Relaxed structures from a DFT study of InP (F-43m) with B on 3.12% of the In sites (6.1×10²⁰ cm⁻³); periodic array of neutral dopants, at the undoped r2SCAN+rVV10 lattice

They can include metastable forms, forms that only their symmetry keeps from distorting, and reference structures, such as a clean host or a free molecule. Many lattices were held, and may come from another functional.

A doped cell (1 B, 31 In and 32 P atoms), relaxed in r2SCAN on the undoped crystal's lattice:
64
Lattice="11.7714 0 0 0 11.7714 0 0 0 11.7714" pbc="T T T"
In 8.92 2.847 0.011
In 5.884 5.884 0.002
In 11.769 5.883 0.003
In 2.847 8.921 0.011
In 5.883 11.769 0.003
B 11.77 11.769 0.003
P 1.208 1.208 1.212
P 10.56 10.56 1.212
P 4.367 4.366 1.449
P 7.402 7.402 1.449
P 7.356 1.467 1.472
P 10.301 4.41 1.472
P 1.467 7.356 1.472
P 4.411 10.3 1.472
In 8.92 0.006 2.853
In 11.763 2.847 2.852
In 5.872 2.938 2.942
In 2.939 5.872 2.942
In 8.83 5.895 2.942
In 5.896 8.829 2.942
In 0.007 8.92 2.852
In 2.847 11.762 2.852
P 4.367 1.445 4.37
P 10.301 1.467 4.416
P 1.446 4.366 4.371
P 7.358 4.41 4.415
P 4.41 7.357 4.416
P 10.323 7.401 4.371
P 1.467 10.3 4.416
P 7.402 10.322 4.371
In 2.939 2.938 5.876
In 8.831 2.937 5.9
In -0.001 5.884 5.888
In 5.885 5.883 5.888
In 2.938 8.83 5.9
In 8.831 8.83 5.877
In 5.885 11.77 5.888
In 11.77 11.769 5.889
P 7.402 1.445 7.406
P 1.468 1.467 7.361
P 4.411 4.41 7.362
P 10.323 4.366 7.406
P 1.446 7.402 7.406
P 7.357 7.357 7.362
P 4.366 10.323 7.406
P 10.3 10.3 7.362
In 5.896 2.938 8.835
In 2.938 5.895 8.834
In 8.831 5.872 8.834
In 5.872 8.83 8.834
In 2.847 0.007 8.925
In 0.007 2.847 8.925
In 11.762 8.921 8.925
In 8.921 11.762 8.926
P 4.412 1.467 10.305
P 1.467 4.411 10.305
P 7.402 4.366 10.327
P 4.366 7.402 10.327
P 10.301 7.356 10.305
P 7.356 10.301 10.305
P 10.56 1.208 10.565
P 1.208 10.561 10.564
In 2.847 2.847 11.765
In 8.921 8.92 11.765
